At the HSEsol level, rock-salt tantalum carbide (under uniaxial strain of +3% in the [110] direction) shows a calculated VBM–CBM gap of 0.00 eV.
According to AM05, Rb3K3TeS2Se3 (space group R3) (under uniaxial strain of +0.75% in the [1-100] direction) has a calculated VBM–CBM gap of 0.87 eV.
According to r2SCAN, platinum aluminum germanide (PtAlGe) (space group F-43m) has a density of 9.403 g/cc, an average nearest-neighbor distance of 2.566 Å, a cell parameter a of 5.927 Å and an avg. NN distance at the Ge site (4 neighbors) of 2.566 Å.
At the PBEsol level, BaLaCd2Zn2 intermetallic (space group P-3m1) shows a bulk modulus of 39 GPa.
According to r2SCAN, beryllium osmium germanide (BeOsGe) (space group I4mm) has a softest optical mode frequency at q = 0 (negative if unstable) of 178.0 1/cm, a direction-averaged lattice contribution to the thermal conductivity at room temperature of 28.93 W/(m K), a 300 K lattice thermal conductivity (LTC) transverse to the c axis of 30.73 W/(m K), a κL along the c axis at room temperature of 25.35 W/(m K) and a Tr(κL)/3 at room temperature with zero isotopic mass variance of 33.11 W/(m K).
At the HSE06 level, magnesium indium hafnium oxide (MgIn2HfO6) (space group R3) (under uniaxial strain of -3% in the [11-20] direction) shows a softest optical mode frequency at q = 0 (negative if unstable) of 123.5 1/cm.
At the r2SCAN+D3(BJ) level, HSbS2 (space group C2/m) (+2.4% biaxial strain in the (010) plane) shows a first-shell H bond distance (max.) of 1.351 Å and a strain perpendicular to the (010) plane of -0.488 %.
At the r2SCAN level, Mg2LaCuP3 (space group P63/mmc) shows a density of 3.674 g/cc, an average nearest-neighbor distance of 2.556 Å, a cell parameter a of 4.054 Å, a lattice parameter c of 21.85 Å and an avg. NN distance at the Cu site (3 neighbors) of 2.341 Å.
According to HSE03, magnesium zinc selenide (MgZnSe2) (space group P-4m2) (at a pressure of 2 GPa) has a cell volume per atom of 23.9 Å³/atom.
At the r2SCAN level, Zn3SSeTe (space group Cm) (+3.38% [001]/[010] shear strain) (remark: without LO-TO splitting) shows a maximum zone-center phonon frequency (no LO-TO splitting) of 300 1/cm.
At the optPBE-vdW level, Ga5PN3Sb (space group Imm2) shows an E_form of -0.15 eV per atom.
According to LDA, Rb2AgRhF6 (space group Fm-3m) (remark: doubtful) has an average ε∞ of 3.589 and an orientationally averaged refractive index in the long-wavelength limit of 1.895.
According to rVV10, NbBTe (space group R-3m) has a bulk modulus of 72 GPa.
At the r2SCAN+SOC level, barium indium nitride (BaInN) (space group P4/nmm) shows a cell volume per atom of 24.0 Å³/atom.
At the r2SCAN-L level, vanadium disilicide (VSi2) (space group Cmcm) (keeping the TiSi2 lattice) shows a density of electronic states g(E) within roughly 0.2 eV on either side of the Fermi level of 0.534 states/eV per atom.
At the r2SCAN level, sodium yttrium silver selenide (NaY2AgSe4) (space group P2/m) shows a softest optical mode frequency at q = 0 (negative if unstable) of 26.98 1/cm, an average ε∞ of 6.491 and an orientationally averaged refractive index in the long-wavelength limit of 2.548.
According to r2SCAN, titanium carbide (Ti3C) (space group R-3c) has a cell volume per atom of 14.4 Å³/atom.
At the SCAN+rVV10 level, Bi4Te4SeS (space group P2/m) shows an E_form of -0.23 eV per atom.
According to r2SCAN, ZrNbAl4 intermetallic (space group P6/mmm) has an E_form of -0.35 eV per atom.
According to MACE-MPA-0 (machine-learned potential), In5NAs4 (space group Imm2) has an E_form of -0.12 eV per atom.
At the r2SCAN level, Cu2Al2SeSTe2 (space group C2) shows a density of 4.833 g/cc, an average nearest-neighbor distance of 2.391 Å, a cell parameter a of 12.69 Å, a b-axis lattice constant of 5.762 Å, a lattice parameter c of 5.756 Å and an angle β between the conventional lattice vectors a and c of 116.6 deg.
According to HSE06, digallium pentatelluride (Ga2Te5) (space group I4/m) (under uniaxial strain of +1.2% in the [001] direction) has a calculated minimum direct energy gap of 1.689 eV. In experiments on Ga2Te5 (I4/m), the smallest direct gap is 1.36 eV (film, optical absorption corrected for scattering).
According to r2SCAN, barium ruthenium iridium germanide (BaRuIrGe2) (space group F222) has a cell volume per atom of 21.1 Å³/atom.
According to HSE06+D3(BJ), In3GaSe2S2 (space group R3m) (+1% biaxial strain in the (0001) plane) has a cell volume per atom of 25.9 Å³/atom.